First-principles data

PET-MAD-S 1.6 (machine-learned potential) gives HfZr3C2N2 in Cm (-0.75% biaxial strain in the (100) plane) an average volume per atom of 12 Å³/atom. DFT-PBE predicts that Sr<sub>2</sub>ZrTiO<sub>6</sub> in I4/m, #87 (at 2 GPa) has an average volume per atom of 13 Å³/atom. PET-MAD-S 1.6+D3(BJ) (machine-learned potential) gives NaBr<sub>2</sub>F in P4/mmm, #123 (at 1.5 GPa) an average volume per atom of 22 Å³/atom. DFT-PBE predicts that NbZrO<sub>4</sub> in P-4m2, #115 (-1.5% biaxial strain in the (110) plane) has an average volume per atom of 11 Å³/atom. DFT (LDA) gives B2 CoAl in Pm-3m, #221 (+4.5% uniaxial strain along [111]) an average volume per atom of 11 Å³/atom. DFT-PBE predicts that ordered PbS<sub>0.5</sub>Se<sub>0.5</sub> in R-3m, #166 has an average volume per atom of 29 Å³/atom. PET-OMAD-S (machine-learned potential) gives Zr3TiN4 in Pmmm (-0.8% biaxial strain in the (010) plane) an average volume per atom of 11 Å³/atom. DFT-PBE gives NaAgO in I4/mmm, #139 (+2% uniaxial strain along [001]) an average volume per atom of 18 Å³/atom. Measurements on unstrained NaAgO (I4/mmm) find a volume of 17.43 Å³/atom (diffraction). DFT (LDA) predicts that PbSnAs<sub>2</sub> in R3m, #160 (at 1 GPa) has an average volume per atom of 32 Å³/atom. r2SCAN+D3(BJ) predicts that HgBr in I4/mmm, #139 has an average volume per atom of 30 Å³/atom. Experiment gives it a volume of 30.00 Å³/atom (diffraction). PET-OMat-S (machine-learned potential) predicts that ZrTi4V2N7 in R3m has an average volume per atom of 10 Å³/atom. DFT-PBEsol gives LiBi in P4/mmm (at 4 GPa) an average volume per atom of 21 Å³/atom.